DFT results

hybrid DFT (HSE06) predicts that Al₂Se₃ [Imm2, #44] has a theoretical E_g (direct) of 2.492 eV. Experiment gives Al2Se3 (wurtzite, P63mc) a band gap of 3.1 eV (298 K). DFT (LDA) predicts that zinc-blende GaAs (+3.6% uniaxial deformation along [111], cell otherwise fixed) has a lowest optical phonon frequency at Γ (imaginary shown as negative) of 252.2 cm^-1. optB88-vdW predicts that ordered Sc₀.₈Ga₀.₂N [Immm, #71] (remark: doubtful: it includes the strain energy of another functional's geometry) has a ΔE_f of -1.8 eV atom⁻¹. OFR2 gives D022 MoNi3 [I4/mmm] a volume of 11 Å³ per atom. In the lab, MoNi3 (Pmmn) shows a volume of 11.90 Å³/atom (diffraction). DFT-PBEsol predicts that HfP₂ [P4/nmm, #129] has a lowest optical phonon frequency at Γ (imaginary shown as negative) of 53.89 cm^-1. hybrid DFT (HSE06) predicts that Sr₄ZnCdP₂As₂ [Pm, #6] has a highest zone-center phonon frequency of the computed cell of 339.1 cm^-1. HISS gives VFeSb [P6₃/mmc, #194] (-1.5% [11̄00] uniaxial strain) (remark: doubtful) a spin polarization ratio near the Fermi energy of 14.18 % and a maximum site-projected spin moment of 2.496 μ_B. DFT (LDA) predicts that Zr₃RhCu₂Al₃ [P6̄2m, #189] has an electronic DOS in a window of about ±0.2 eV centered on the Fermi energy of 0.799 states/eV per atom. DFT-PBEsol predicts that KNa4CuO2Se [P4/mmm] (-1.5% uniaxial strain along [001]) has a theoretical E_g (direct) of 1.616 eV. MACE-MPA-0 (machine-learned potential) gives C₃Si₇ [R3m, #160] a volume of 13 Å³ per atom. mBEEF predicts that WC-type NbN (-1% (101̄0) biaxial strain) has a volume of 11 Å³ per atom. Experiment gives unstrained NbN (P-6m2) a volume of 10.44 Å³/atom (diffraction). r2SCAN+D3(BJ)-ATM predicts that ferroelectric LiTaO₃ [R3c, #161] has a volume of 10 Å³ per atom. Experiment gives LiTaO3 (R3c) a volume of 10.56 Å³/atom (diffraction).